Calculated properties

Task: estimate the HSE06@PBE result for an isolated sheet of Hg6TeS3Se2 (remark: doubtful).
Answer: electron affinity 4.7 eV

When PbSnO3 (Fd-3m) is measured, the band gap is 2.8 eV (powder, UV-vis diffuse reflectance).
Task: estimate the PBEsol result for PbSnO3 (lead metastannate) (R-3).
Answer: theoretical band gap 2.8 eV

Q: What does B3LYP give for Sr2AgZn2Sb3 (P6_3/mmc) (at 0.5 GPa) (remark: doubtful)?
A: The theoretical band gap is 0.2 eV.

Task: estimate the LDA result for WTiMo2Te8 (Imm2) (remark: doubtful: it includes the strain energy of another functional's geometry).
Answer: formation energy -0.2 eV per atom

Q: What does SevenNet-l3i5 (machine-learned potential) give for Cu4Fe3Ni (P-4m2)?
A: The shear modulus (Hill average) is 48.59 GPa, the Young's modulus (Hill average) is 131.5 GPa, the elastic constant C11 is 180.7 GPa, the elastic constant C12 is 113.4 GPa, the elastic constant C13 is 147.1 GPa and the elastic constant C33 is 184.2 GPa.

Q: What does PBEsol give for Ni3Pt4Cu (P4/mmm)?
A: The lowest optical phonon at the zone centre (negative if imaginary) is 55.42 cm⁻¹.

Q: What does LDA give for Cd2ZnS2Te (P3m1) (-1.5% uniaxial strain along [1-100])?
A: The volume is 24 Å³ per atom.

Q: What does evGW0@r2SCAN give for HfGeO4 (C2/m) (on the lattice of TiGeO4)?
A: The theoretical smallest direct gap is 6.735 eV and the median energy of the optical transitions is 13.23 eV.

Task: estimate the SevenNet-0 (machine-learned potential) result for In4GaP4Bi (R3m).
Answer: volume 28 Å³ per atom

Task: estimate the PBEsol result for CaZnSi (P6_3/mmc) ((0001) plane strained biaxially by -0.75%).
Answer: density of states within about 0.2 eV of the Fermi level 0.264 states/eV per atom, energy relative to the unstrained cell 1.298 meV/atom and mean in-plane stress, positive in tension -1.157 GPa

Q: What does MACE-MPA-0 (machine-learned potential) give for Ga2AlAs3 (Cmc21) (Cmc21 order with 44% unlike pairs)?
A: The formation energy is -0.4 eV per atom.

Q: What does rVV10 give for C18H4F4N4S4 (P-1)?
A: The theoretical band gap is 1.1 eV.